| formula | symmetry | case | functional | computed energy gap [eV] | lab value |
|---|---|---|---|---|---|
| Mo3CP | Cmcm, no. 63 | - | HISS | 0.00 | - |
| CaMgLaAg | P4mm | (110) surface, 10.6 Å film | HSE | 0.00 | - |
| Sr2Au3Ga6 | P-62m, no. 189 | (10-10) surface plane, 13.6-Å-thick slab | HSE | 0.00 | - |
| Nb5Mo4 | I4/mmm, no. 139 | (1 1 0) surface plane, 13.6-Å-thick slab | GGA-PBEsol | 0.00 | - |
| CoAg2Al2 | R3m, no. 160 | (11-20) surface plane, 5.6-Å-thick slab | HSE | 0.00 | - |
| MoPd7 | I4/mmm | - | HSE | 0.00 | - |
| Pt2PdSi4 | R-3m, no. 166 | - | HISS | 0.00 | - |
| HfMoN | P4/nmm | - | HSE | 0.00 | - |
| CsTlCu2Cl4 | I222, no. 23 | - | vdW-DF2 | 2.96 | - |
| Sc9Bi3C2N | P-3m1 | - | optB88-vdW | 0.00 | - |
| HfPt4S4Se6 | Cm, no. 8 | nanosheet, 1 layer thick | HSE06+D3(BJ) | 1.33 | - |
| Y3PTe2 | - | slab model of the (10-10) surface, slab thickness of about 11 Å, indexed in the ordered cell, Te atoms nearest the surface replaced with S | HSE | 0.00 | - |
| CoPtNi4 | Cmmm, no. 65 | - | PBEsol+DMFT | 0.00 | - |
| Ta4AlSi | I422, no. 97 | (1 0 0) surface plane, 6.2-Å-thick slab | HSE | 0.00 | - |
| KBiSe2 | R3m, no. 160 | (11-20) surface plane, 6.3-Å-thick slab | HLE16 | 1.56 | bulk KBiSe2 (R-3m): band gap 1.09 eV (powder, diffuse reflectance) |
| CrMnAl2 | - | slab model of the (110) surface, approx. thickness 10 Å, Cd instead of the outermost Al | HSE | 0.00 | - |